Task: estimate the G0W0 from r²SCAN result for Ga2Si2O7 (P21/c).
Answer: calculated Eg (G0W0) 7.06 eV

Task: estimate the r2SCAN result for PdCu₇Sb₈F₄₈ (C2/m).
Answer: calculated energy gap 0.00 eV

Task: estimate the HSE06 result for ZnCu₂Sr₂O₂S₂ (I4/mmm).
Answer: calculated energy gap 2.27 eV
Experimentally, it has a band gap of 2.7 eV.

Q: What does r²SCAN+rVV10 give for Sr₂SiTe₂S₂ (P2₁/m)?
A: The shear modulus μ is 21 GPa and the tensile modulus is 52 GPa.

Task: estimate the r2SCAN result for InBa₂SbO₆ (Fm3̄m).
Answer: cell volume per atom 14.2 Å³ per atom

Q: What does r²SCAN+rVV10 give for Sr3SbP (P21/c)?
A: The crystal density is 4.06 g/cm^3, the energy above the convex hull of competing phases is 43 meV per atom and the cohesive energy per atom is 3.67 eV/atom.

Q: What does r2SCAN give for Ga₃Ta₅B (P6₃/mcm)?
A: The formation energy from the elements is -0.50 eV/atom.

Task: estimate the r2SCAN result for a dilute N dopant in B1 NbC.
Answer: C-site substitutional solution enthalpy of N -1.20 eV, E_sol(N_C) at the solubility limit 0.18 eV and change in supercell volume on replacing one carbon atom with nitrogen -0.7 Å^3

Task: estimate the r2SCAN result for PtNi₃ (Pmmm).
Answer: bulk modulus K 224 GPa

Q: What does r2SCAN give for a neutral Ni monovacancy in Pt₄Ni₄Fe (I4/mmm)?
A: The net moment change per monovacancy (ΔM_vac) is -0.86 μ_B.

Task: estimate the HSE06 result for chalcopyrite-type LiPN₂.
Answer: calculated smallest valence-to-conduction band separation at the same k-point 6.02 eV

Task: estimate the r2SCAN result for the (311) surface of OsTcHf₂ (Fm3̄m).
Answer: workfunction 3.64 eV

Q: What does HSE06 with spin-orbit coupling where it matters, over all directions give for YAlN2 (Pna21)?
A: The me* is 0.85 m_0.

Q: What does r²SCAN+rVV10 give for Mn2VO5 (Pnma)?
A: The crystal density is 4.19 g/cm^3, the energy above the convex hull of competing phases is 37 meV per atom and the cohesive energy per atom is 5.57 eV/atom.

Task: estimate the r2SCAN result for V32C15N (C2) (no spin).
Answer: cell volume per atom 10.8 Å³ per atom

Task: estimate the r²SCAN+rVV10 result for Ba2Mg15Al2 (R-3m).
Answer: formation energy from the elements -0.07 eV/atom

Task: estimate the the study of a defect (r²SCAN+rVV10, against HSE06's band edges) result for Mg replacing Ag in In₂Ag₂Se₃S (C2).
Answer: defect formation energy at mid-gap under the most favorable growth conditions 0.41 eV

Q: What does r2SCAN give for the (310) surface of Hg2CdSe2S (Cmc21)?
A: The specific surface energy is 0.22 J/m2.

Task: estimate the QSGW result for SnIn₂S (I4̄2d).
Answer: calculated energy gap 0.25 eV

Q: What does r2SCAN give for CoFe₃B₄ (Pm)?
A: The maximum local moment m_max is 2.12 μ_B, the saturation magnetization is 0.00 T, the absolute DOS spin polarization at EF is 0.00 % and the energy of the lowest non-ferromagnetic order relative to the ferromagnetic state is -44 meV per magnetic atom.

Q: What does r2SCAN give for Hf₂BBi (P6₃/mmc)?
A: The crystal density is 12.47 g/cm^3, the energy above the convex hull of competing phases is -21 meV per atom, the cohesive energy per atom is 5.86 eV/atom and the density of states at the Fermi level is 0.47 per eV per atom.

Q: What does a fit to the RPA's screening (on r²SCAN's bands) give for SnZrO₄ (P2/c)?
A: The screening parameter μ is 1.44 Å⁻¹.

Q: What does r2SCAN give for AlNi₆Si (Fm3̄m)?
A: The net magnetic moment μ is 0.15 Bohr magnetons per atom.

Q: What does r2SCAN give for Ni₄Mg₉Sm₁₁ (Cmmm)?
A: The crystal density is 5.75 g/cm^3 and the density of states at the Fermi level is 0.86 per eV per atom.

Q: What does r2SCAN give for FeIr3Al4 (P4/mmm)?
A: The net magnetic moment μ is 0.00 Bohr magnetons per atom.

Task: estimate the r²SCAN+rVV10 result for TaZrS₄ (P2/m).
Answer: formation energy from the elements -1.46 eV/atom

Q: What does RPBE give for the (0001) surface of Zr₃Hf₂N₄ (P3̄m1)?
A: The RPBE E_ads(CO, molecular) is -2.83 eV.

Q: What does r2SCAN give for the (101̄0) surface of InZr₃C₂ MAX phase?
A: The workfunction is 3.55 eV.

Q: What does r2SCAN give for Sn₁₈PtZr₃₀Si₅ (R3̄m)?
A: The shear modulus μ is 77 GPa and the tensile modulus is 189 GPa.

Task: estimate the r²SCAN, without spin-orbit coupling, over all directions result for BeCN2 (I-4m2).
Answer: me* 0.75 m_0

Q: What does r2SCAN give for Sn₇Cu₂Ca₆ (C2/m)?
A: The shear modulus μ is 31 GPa and the tensile modulus is 76 GPa.

Task: estimate the r2SCAN result for ZrBaO₃ (I4/mcm).
Answer: net magnetic moment μ 0.00 Bohr magnetons per atom